First-principles data

Task: estimate the r2SCAN+D3(BJ) result for As₄S₃O (space group #1).
Answer: volume 22.3 Å³ per atom

Task: estimate the TPSS result for AgBC₄P₂N₂ (space group #35).
Answer: volume 23.2 Å³ per atom

Q: What does DFT (PBEsol) give for Mg₃Pd₄As (space group #12)?
A: The density of states within about 0.4 eV of the Fermi level is 0.343 states/eV per atom.

Task: estimate the DFT (r2SCAN) result for La₂Ni₂Ag (space group #127).
Answer: volume 21.7 Å³ per atom

Task: estimate the r2SCAN+SOC result for a SrScPt₂Zn(100) slab (space group #119) (10.4 Å thick film).
Answer: density of states within about 0.2 eV of the Fermi level 0.430 states/eV per atom

Task: estimate the HSE06+D3(BJ) result for Pt₃TeSe₄S (space group #8).
Answer: calculated band gap 0.00 eV

Q: What does r2SCAN+SOC give for the V_Au× defect in La₂Au₂Al (space group #127) (30-atom supercell, referenced to the pure elements) (remark: doubtful: it includes the strain energy of another functional's geometry)?
A: The formation energy is 1.70 eV.

Task: estimate the DFT (PBEsol) result for a (100) slab of Ti₃PdAl₂ (~10 Å thick ({110} of the parent tetragonal lattice), outermost Al replaced by In).
Answer: work function 4.25 eV

Task: estimate the MS-B86bl result for the V_W× defect (site 1 of 3) in TaW₅Mo₂ (space group #55) (32-atom supercell, referenced to the pure elements) (remark: doubtful: it includes the strain energy of another functional's geometry).
Answer: formation energy 4.23 eV

Q: What does HSEsol give for a LiMoOsAl(110) slab (space group #216) (8.5 Å thick film)?
A: The density of states within about 0.2 eV of the Fermi level is 0.454 states/eV per atom.

Q: What does DFT (r2SCAN) give for a neutral Al vacancy (5-fold site) in LaGaAl3 (space group I4mm) (45-atom cell, from the pure elements)?
A: The formation energy is 0.51 eV.

Q: What does DFT (r2SCAN) give for TiNb₃C₂P₂ (space group #156)?
A: The density of states within about 0.2 eV of the Fermi level is 0.269 states/eV per atom.

Q: What does DFT (r2SCAN) give for the (100) surface of Ag3Zn4Al4 (space group P-1) (14.1 Å film)?
A: The density of states within about 0.2 eV of the Fermi level is 0.279 states/eV per atom.

Q: What does SevenNet-l3i5 (machine-learned potential) give for the Ga_Al defect (site 2 of 2) in ordered In₀.₆Al₀.₄Sb (space group #160) (substitution level 1/8)?
A: The substitution energy is 0.07 eV.

Q: What does B3PW91 give for the Sb_Bi defect (site 3 of 3) in Bi₃InTe₆ (space group #8) (substitution level 1/9) (remark: doubtful)?
A: The calculated widest gap near the Fermi level is 0.806 eV and the calculated gap between filled and empty levels is 0.806 eV.

Q: What does DFT (PBEsol) give for an In₂Sn₅(100) slab (space group #71) (8.4 Å thick film) (remark: doubtful: the cell's symmetry or starting geometry may have kept it from a lower structure)?
A: The surface energy is 0.45 J/m².

Q: What does DFT (PBEsol) give for the Si_Ge× defect in Ti₅Ge₂Si (space group #69) (32-site supercell)?
A: The density of states within about 0.4 eV of the Fermi level is 1.040 states/eV per atom.

Experiment gives YB2 (P6/mmm) a volume of 12.12 Å³/atom (diffraction).
Task: estimate the PET-MAD-S 1.6 (machine-learned potential) result for AlB2-type YB₂.
Answer: volume 12.2 Å³ per atom

Task: estimate the DFT (PBEsol) result for the Cu_Co defect (site 2 of 2) in Fe₃Co₄ (space group #166) (substitution level 1/16).
Answer: density of states within about 0.4 eV of the Fermi level 0.846 states/eV per atom, spin polarisation near the Fermi level -54.13 %, net spin moment of the cell 57.2 μB and largest spin moment on one atom 2.729 μB

Task: estimate the hybrid DFT (HSE06) result for an ordered InP₀.₂₅As₀.₇₅(10-10) slab (space group #166) (5.7 Å thick film).
Answer: calculated band gap 0.00 eV

Q: What does OFR2 give for the Bi_Ta defect in Ca₂Ta₂O₇ (space group #227) (substitution level 1/8) (remark: doubtful: it includes the strain energy of another functional's geometry)?
A: The substitution energy is 7.66 eV.

Task: estimate the DFT (r2SCAN) result for a Pb₃SSeTe(100) slab (space group #12) (6.5 Å thick film) (remark: doubtful: the gap is so narrow that the bands may be crossed or inverted).
Answer: calculated smallest direct gap 0.581 eV

Q: What does DFT-LDA give for ordered Mg₀.₅Cd₀.₅S₀.₅Se₀.₅ (space group #8)?
A: The calculated smallest direct gap is 1.298 eV.

As measured, B2O3 (phase not stated) has a mean surface energy of 0.096 J/m² (solid).
Q: What does GAM give for the (010) surface of beta-B2O3 (space group Cmc21) (6.9 Å film) (remark: doubtful: it includes the strain energy of another functional's geometry)?
A: The surface energy is 0.32 J/m².